First-principles data

With DD-RSH-CAM, we obtain for ZnMg₂O₃ (space group Immm) a calculated band-gap energy of 6.44 eV.
Calculations on Cd₂Si₂P₃Bi (space group C2) with r2SCAN yield an effective mass of electrons of 0.17 mₑ.
Calculations on FeVSb (space group P6₃/mmc) (under uniaxial strain of +3% in the [1-100] direction) with PBEsol (remark: doubtful) yield a largest on-site spin moment of 0.000 Bohr magnetons.
Measurements on Al2ZnTi (alloy, Pm-3m) find a formation enthalpy of -140 kJ/mol, or -0.3628 eV/atom (300 K, direct drop calorimetry). With HSE06, we obtain for Al₂ZnTi (space group I4/mmm) (remark: doubtful: it includes the strain energy of another functional's geometry) a ΔEf of -0.23 eV per atom.
Calculations on SnPb₄Te₅ (space group Immm) with PBEsol yield a mean atomic volume of 33.0 Å³ per atom.
With SCAN, we obtain for BaY3Al8 (space group P3m1) (remark: doubtful: it includes the strain energy of another functional's geometry) a ΔEf of -0.42 eV per atom.
With HSE06, we obtain for Ru₄ZrMg (space group F-43m) a mean atomic volume of 15.7 Å³ per atom.
With SevenNet-l3i5 (machine-learned potential), we obtain for GaZrSc (space group P4/nmm) (remark: doubtful: it relaxed to a cell whose proportions differ from the given one's by over 8%) a minimum optical phonon frequency ω_min at the Γ point (imaginary modes negative) of 64.41 cm-1.
With GFN1-xTB (tight binding), we obtain for 3R-WS2 (space group R3m) (+4.5% biaxial strain in the (0001) plane, other dimensions held) (remark: doubtful: it relaxed to a cell whose proportions differ from the given one's by over 8%) an E_strain of 48.67 meV atom⁻¹ and an average in-plane stress (σxx + σyy)/2 (tensile > 0) of 9.369 GPa.
Calculations on CaAgPtGe2 (space group I-4m2) with MS-PBEl (remark: doubtful: it includes the strain energy of another functional's geometry) yield a ΔEf of -0.55 eV per atom.
With r2SCAN, we obtain for GaAlRu₂ (space group P4/mmm) a bulk modulus K of 227 GPa.
With MACE-MPA-0 (machine-learned potential), we obtain for In3P2As (space group I-4m2) a bulk modulus K of 64 GPa.
Calculations on Be₂KCsBr₆ (space group Cm) ((100) plane strained biaxially by +0.75%) with PBEsol yield a mean clamped-ion dielectric constant of 2.958 and a mean long-wavelength refractive index of 1.720.
Calculations on Al₄P₃N (space group P-43m) with PBEsol yield a ΔEf of -0.63 eV per atom.
With PBEsol, we obtain for PtAgAs (space group F-43m) a minimum optical phonon frequency ω_min at the Γ point (imaginary modes negative) of 130.6 cm-1.
Calculations on Sr2Ga2Al2Te5S3 (space group P1) with PBEsol yield a bulk modulus K of 28 GPa.